Computed values

Mg₄MnO₅ (R-3m, no. 166) by MACE-MPA-0 (machine-learned potential) => C44 79.21 GPa
AlAs₆Ga₂In₃ (P31m, no. 157) by PET-OMat-S (machine-learned potential) => C44 25.58 GPa, ν_VRH 0.259, hardness (Vickers, empirical estimate) 4.458 GPa, polycrystalline longitudinal sound velocity 4.268 km/s, transverse elastic wave velocity in the polycrystal 2.433 km/s, Debye temperature derived from elastic moduli 269.5 K
YBiAl2O6 (P-3m1) by MACE-MPA-0 (machine-learned potential) => C44 119.1 GPa, ν_VRH 0.325, polycrystalline longitudinal sound velocity 6.548 km/s, transverse elastic wave velocity in the polycrystal 3.333 km/s, Debye temperature derived from elastic moduli 477.8 K
L12 NbZn₃ (Pm-3m, no. 221) by PBEsol => C44 101.8 GPa, ν_VRH 0.256, polycrystalline longitudinal sound velocity 5.508 km/s, transverse elastic wave velocity in the polycrystal 3.156 km/s, Debye temperature derived from elastic moduli 427.6 K
Cu₃IrTi₄ (P4/mmm, no. 123) by MACE-MPA-0 (machine-learned potential) => C44 67.88 GPa
Al₂AsNa₂Si (P4mm, no. 99) by PET-OMat-S (machine-learned potential) => C44 17.08 GPa
GaN₂Y (P3m1, no. 156) by PET-MAD-S 1.6 (machine-learned potential) => C44 35.55 GPa, ν_VRH 0.359, polycrystalline longitudinal sound velocity 5.910 km/s, transverse elastic wave velocity in the polycrystal 2.769 km/s, Debye temperature derived from elastic moduli 377.5 K
GaInS₃ (R3c, no. 161) by PBE => C44 9.29 GPa
AlCu₂GaO₄ (P-3m1, no. 164) by SevenNet-l3i5 (machine-learned potential) => C44 32.46 GPa, ν_VRH 0.327, polycrystalline longitudinal sound velocity 6.707 km/s, transverse elastic wave velocity in the polycrystal 3.399 km/s, Debye temperature derived from elastic moduli 513.6 K
C₂Ge₂Si₃Sn (P3m1, no. 156) by PET-MAD-S 1.6 (machine-learned potential) => C44 46.44 GPa
AsCd₂I (R3m, no. 160) by PET-OMat-S+D3(BJ) (machine-learned potential) => C44 1.52 GPa, ν_VRH 0.381, polycrystalline longitudinal sound velocity 2.532 km/s, transverse elastic wave velocity in the polycrystal 1.109 km/s, Debye temperature derived from elastic moduli 116.2 K
Ge₂Ni₃SiTi₃ (P-6, no. 174) by MACE-MPA-0 (machine-learned potential) => C44 109.3 GPa, ν_VRH 0.294, polycrystalline longitudinal sound velocity 6.190 km/s, transverse elastic wave velocity in the polycrystal 3.344 km/s, Debye temperature derived from elastic moduli 463.6 K
Fe3Rh2Co3Ga2 (P4mm) by MACE-MPA-0 (machine-learned potential) => C44 116.3 GPa
chalcopyrite ZnGeAs2 (I-42d) by PET-OMat-S (machine-learned potential) => C44 47.47 GPa, ν_VRH 0.230, polycrystalline longitudinal sound velocity 4.606 km/s, transverse elastic wave velocity in the polycrystal 2.728 km/s, Debye temperature derived from elastic moduli 313.8 K [experiment: transverse speed of sound = 2.73 km/s, Debye temperature = 263 K (from elastic constants)]
LiPdGa2 (Fm-3m), at 5 GPa by PBEsol => C44 82.42 GPa, ν_VRH 0.353
Ge₃N₈Zr₃ (R-3m, no. 166) by PBE => C44 82.86 GPa, ν_VRH 0.277, polycrystalline longitudinal sound velocity 7.394 km/s, transverse elastic wave velocity in the polycrystal 4.109 km/s, Debye temperature derived from elastic moduli 591.7 K
Ba4Al2TaNbO12 (I4/mmm) by PBE => C44 116.8 GPa
As₂SrV₂ (P-3m1, no. 164) by MACE-MPA-0 (machine-learned potential) => C44 10.00 GPa, ν_VRH 0.390, polycrystalline longitudinal sound velocity 3.951 km/s, transverse elastic wave velocity in the polycrystal 1.680 km/s, Debye temperature derived from elastic moduli 203.0 K
AlGaPdPt (P4mm, no. 99) by SevenNet-l3i5 (machine-learned potential) (remark: doubtful: it relaxed to a cell whose proportions differ from the given one's by over 8%) => C44 15.35 GPa, ν_VRH 0.455
Ba₂O₆SnZr (P4/mmm, no. 123) by SevenNet-l3i5 (machine-learned potential) => C44 83.93 GPa, ν_VRH 0.245, polycrystalline longitudinal sound velocity 6.424 km/s, transverse elastic wave velocity in the polycrystal 3.732 km/s, Debye temperature derived from elastic moduli 499.4 K
CuAu-ordered CuInTe₂ (P-4m2, no. 115), pressurized to 2 GPa by PET-MAD-S 1.6 (machine-learned potential) => C44 25.89 GPa, ν_VRH 0.363, polycrystalline longitudinal sound velocity 3.590 km/s, transverse elastic wave velocity in the polycrystal 1.667 km/s, Debye temperature derived from elastic moduli 181.5 K [experiment: CuInTe2 (I-42d): transverse speed of sound = 1.85 km/s (at room temperature, by ultrasonic pulse-echo, on a polycrystal); CuInTe2 (I-42d) at ambient pressure: longitudinal speed of sound = 3.516 km/s (polycrystal, 295 K, ultrasonic pulse-echo); CuInTe2 (chalcopyrite, I-42d) at ambient pressure: Debye temperature = 195 K; CuInTe2 (I-42d) at ambient pressure: Poisson's ratio = 0.313]
LiMgPt₆ (P4/mmm, no. 123) by PET-OMAD-S (machine-learned potential) => C44 111.0 GPa
Ag₂CoCu₂ (R3m, no. 160) by EAM (force field) => C44 32.71 GPa, ν_VRH 0.367, polycrystalline longitudinal sound velocity 4.323 km/s, transverse elastic wave velocity in the polycrystal 1.980 km/s, Debye temperature derived from elastic moduli 274.4 K
Pt₆Si₂Ti (P-6, no. 174) by PET-OMat-S (machine-learned potential) => C44 73.36 GPa, ν_VRH 0.400, polycrystalline longitudinal sound velocity 4.092 km/s, transverse elastic wave velocity in the polycrystal 1.669 km/s, Debye temperature derived from elastic moduli 227.1 K